At the PBE+D3(BJ) level, Tl3Ag (Fm-3m) shows an enthalpy of formation of 0.16 eV atom⁻¹.
At the DFT-PBEsol level, HfZr2Ti2N5 (C2/m) shows an enthalpy of formation of -1.88 eV atom⁻¹.
At the rSCAN level, 2H-WTe2 (remark: doubtful: it includes the strain energy of another functional's geometry) shows an enthalpy of formation of -0.09 eV atom⁻¹. Experiment gives WTe2 (Pmn21) a formation enthalpy of -38 kJ/mol (single crystal, 298.15 K, fluorine combustion calorimetry).
At the r2SCAN+D3(BJ) level, chalcopyrite CdSiAs2 (I-42d) (remark: doubtful: it includes the strain energy of another functional's geometry) shows an enthalpy of formation of -0.19 eV atom⁻¹. In the lab, CdSiAs2 (I-42d) shows a formation enthalpy of -74.5 kJ/mol.
At the DFT (LDA) level, an isolated sheet of InGaSeTe (P3m1) (1 layer) shows an enthalpy of formation of -0.32 eV atom⁻¹.
According to DFT-PBEsol, intermetallic W2CoNi (Pmmm) has an enthalpy of formation of 0.02 eV atom⁻¹.
At the PET-OMat-S (machine-learned potential) level, CoNiSi2As2 (R3m) (remark: doubtful: it relaxed to a cell whose proportions differ from the given one's by over 8%) shows an enthalpy of formation of -0.17 eV atom⁻¹.
According to DFT-PBEsol, beta-Si3N4 (P63/m) has an enthalpy of formation of -1.26 eV atom⁻¹. Measurements on it find a formation enthalpy of -828 kJ/mol (powder, 298.15 K, fluorine combustion calorimetry).
At the DFT-PBEsol level, ordered TaAs0.75P0.25 (C2) shows an enthalpy of formation of -0.70 eV atom⁻¹.
At the r2SCAN+D3(BJ) level, a sheet of Sn2GeSe6 (P-31m) (1 layer) shows an enthalpy of formation of -0.26 eV atom⁻¹.
At the DFT-PBEsol level, titanium tungsten nickel germanide (TiW2NiGe8) (Pm) shows an enthalpy of formation of -0.12 eV atom⁻¹.
At the DFT (LDA) level, sodium tantalum niobium sulfide (Na2TaNbS6) (R3) (remark: doubtful: it includes the strain energy of another functional's geometry) shows an enthalpy of formation of -1.11 eV atom⁻¹.
At the PW91 level, GeSi2N4 (P21/m) (remark: doubtful: it includes the strain energy of another functional's geometry) shows an enthalpy of formation of -0.69 eV atom⁻¹.
According to SevenNet-l3i5 (machine-learned potential), Co2AlPb2 (P-3m1) has an enthalpy of formation of 0.02 eV atom⁻¹.
According to MACE-MPA-0 (machine-learned potential), titanium cobalt silicide (TiCoSi) (Pnma) has an enthalpy of formation of -0.85 eV atom⁻¹.
According to DFT-PBE, iridium nickel silicide (IrNiSi2) (Pmc21) has an enthalpy of formation of -0.60 eV atom⁻¹.
At the DFT-PBE level, ordered Sc0.8Al0.2N (C2/m) (remark: doubtful: it includes the strain energy of another functional's geometry) shows an enthalpy of formation of -1.79 eV atom⁻¹.
According to PET-MAD-S 1.6 (machine-learned potential), rock-salt PbSe (Fm-3m) has an enthalpy of formation of -0.69 eV atom⁻¹. In the lab, it shows a formation enthalpy of -24.6 kcal/mol (298 K).
According to DFT-PBEsol, CdZnSSe (P3m1) has an enthalpy of formation of -0.66 eV atom⁻¹.
At the DFT (LDA) level, intermetallic Fe5Ni (Cmmm) (remark: doubtful: it includes the strain energy of another functional's geometry) shows an enthalpy of formation of 0.08 eV atom⁻¹.
At the DFT-PBEsol level, Na2IrO3 (C2/m) (remark: doubtful: it includes the strain energy of another functional's geometry) shows an enthalpy of formation of -1.23 eV atom⁻¹.
According to SevenNet-l3i5 (machine-learned potential), HfPbSi4N8 (P1) has an enthalpy of formation of -0.64 eV atom⁻¹.
According to DFT (LDA), an isolated sheet of ordered GeS0.5Se0.5 (P21/m) (1 layer) (remark: doubtful: it includes the strain energy of another functional's geometry) has an enthalpy of formation of -0.17 eV atom⁻¹.
At the DFT-PBEsol level, In2Al2P3As (Cm) shows an enthalpy of formation of -0.37 eV atom⁻¹.